* Ni4SiGeO8 (F-43m): DFT (PBE) (remark: doubtful) calculated E_gap 0.80 eV
* rock-salt CaO (Fm-3m): PBE0@PBE calculated E_gap 6.39 eV [lab value: band gap 7.0 eV]
* scheelite-type WPbO4 (I41/a), (001)-oriented surface, 11.9 Å film: HSE06@PBE calculated E_gap 4.27 eV [lab value: bulk WPbO4 (scheelite, I41/a): band gap 3.9 eV]
* ScVAl2 (Pmmm): DFT (r2SCAN) calculated E_gap 0.00 eV
* LaPdRuSn2 (I-4m2), (100) surface, 6.7 Å film: DFT (PBE) calculated E_gap 0.00 eV
* NiRu, (101)-oriented slab, about 8 Å thick ({111} on the underlying cubic axes), with Ag for the outermost Ni: DFT (r2SCAN) calculated E_gap 0.00 eV
* Cd2P3Cl (C2/c): HSE06@PBE calculated E_gap 1.84 eV [lab value: band gap 1.87 eV (powder)]
* CsRbO2 (Imm2), (100) surface, 6.3 Å film: DFT (r2SCAN) calculated E_gap 1.13 eV
* ZrTiO4 (I-4m2), (100) surface, 3.9 Å film: DFT (PBEsol) calculated E_gap 3.54 eV [lab value: bulk ZrTiO4 (alloy, Pbcn): band gap 3.65 eV (diffuse reflectance at room temperature)]
* GeSSe (P3m1), two-dimensional crystal, 1 layer: DFT (LDA) (remark: doubtful: the gap is so narrow that the bands may be crossed or inverted) calculated E_gap 0.06 eV
* Al2AsP (P-4m2): DFT (r2SCAN) calculated E_gap 1.59 eV
* AlLa3O6 (Cmc21): HSE06@PBE calculated E_gap 6.26 eV
* LiNaAsPN4 (I-4), (100)-oriented surface, 4.9 Å film: revPBE calculated E_gap 2.52 eV
* paraguanajuatite (Bi2Se3), two-dimensional crystal, 2 layers: DFT (LDA) calculated E_gap 0.49 eV [lab value: Bi2Se3 (tetradymite-type, 6 quintuple layers, R-3m): optical gap 0.5 eV (few layers, film, 6 layers, optical absorption)]
* RhThSi3 (I4mm): DFT (r2SCAN) calculated E_gap 0.00 eV [lab value: band gap 0 eV (tI10, a metal, no gap)]
* LiAg3O2 (Ibam): HSE06@PBE calculated E_gap 1.70 eV
* WSeTe (P63mc), two-dimensional crystal, 1 layer: DFT (PBE) calculated E_gap 1.44 eV
* InGa3PAs3 (Pm): DFT (LDA) calculated E_gap 0.19 eV
* α-MoO3, two-dimensional crystal, 1 layer: DFT (LDA) calculated E_gap 1.56 eV [lab value: bulk MoO3 (Pnma): optical gap 3.0 eV (optical absorption)]
* GaSe (P-6m2), two-dimensional crystal, 1 layer: PBE0@PBE calculated E_gap 3.55 eV [lab value: GaSe (trilayer, P-6m2): band gap 2.3 eV (few layers, film, 3 layers, scanning tunnelling spectroscopy)]
* hexagonal La2O3 (P-3m1), (10-11) surface, 8.9 Å film: HSE06@PBE calculated E_gap 2.49 eV [lab value: bulk La2O3 (P-3m1): band gap 6.0 eV]
* wurtzite AlN (P63mc): hybrid DFT (HSE06) calculated E_gap 5.41 eV [lab value: band gap 6.28 eV (wurtzite, 300 K)]
* SiCO4 (C2221), (110)-oriented surface, 9.0 Å film: hybrid DFT (HSE06) calculated E_gap 6.67 eV
* HgTe (P3221), (10-10)-oriented surface, 15.1 Å film: HSE06@PBE calculated E_gap 1.38 eV [lab value: bulk HgTe (phase not stated): band gap 0.0 eV (zero-gap material)]